{"compound": "CoPd", "space_group": "P-3m1", "system": "(10-10) surface, 9.1 Å film", "method": "vdW-DF2", "near-Fermi-level density of states (DOS, window half-width ≈ 0.2 eV) [states/eV per atom]": 0.985, "spin polarisation of the electronic states near the Fermi level [%]": -66.36, "largest atomic spin magnetic moment [Bohr magnetons]": 1.891}
{"compound": "ordered Mg0.25Zn0.75O", "space_group": "Pmm2", "system": "ε_biaxial = -1%, strain plane (001)", "method": "HSE06@PBE", "computed largest spacing between adjacent energy levels near the Fermi level [eV]": 2.997, "computed gap between the highest occupied and lowest unoccupied levels [eV]": 2.997, "observed": "Mg0.25Zn0.75O (alloy, P63mc): band gap 3.83 eV (film, optical absorption)"}
{"compound": "Bi4Sb4Te11Se", "space_group": "Pm", "method": "RPBE+D3", "remark": "doubtful: it includes the strain energy of another functional's geometry", "energy relative to the composition-weighted average of BiSbTe3 and BiSbSe3 in their C2/m forms [meV/atom]": 6.437}
{"compound": "FeTeS", "space_group": "Pmn2_1", "system": "(1 0 0) slab, thickness t = 5.4 Å", "method": "PBEsol", "remark": "doubtful", "E_surf [J/m2]": 1.14}
{"compound": "In6As5Sb", "space_group": "P3m1", "system": "Cd_In defect (site 2 of 6), 16.7% Cd substitution", "method": "PBEsol", "remark": "doubtful", "net μ_spin per cell [Bohr magnetons]": 0.186, "largest atomic spin magnetic moment [Bohr magnetons]": 0.042}
{"compound": "ordered Sn0.5Ge0.5Bi2Te4", "space_group": "Cm", "method": "PET-OMAD-S+D3(BJ) (machine-learned potential)", "remark": "without LO-TO splitting", "maximum zone-center phonon frequency (no LO-TO splitting) [cm^-1]": 168}
{"compound": "MnP-type palladium monogermanide", "system": "(0 0 1) slab, thickness t = 12.4 Å", "method": "PBEsol", "remark": "doubtful", "near-Fermi-level density of states (DOS, window half-width ≈ 0.2 eV) [states/eV per atom]": 0.405}
{"compound": "rhombohedral diantimony triselenide", "space_group": "R-3m", "system": "two-dimensional crystal, 2 layers thick", "method": "PBE+D3(BJ)", "conduction band minimum below the vacuum level [eV]": 4.90, "observed": "Sb2Se3 (Pnma): electron affinity 4.15 eV"}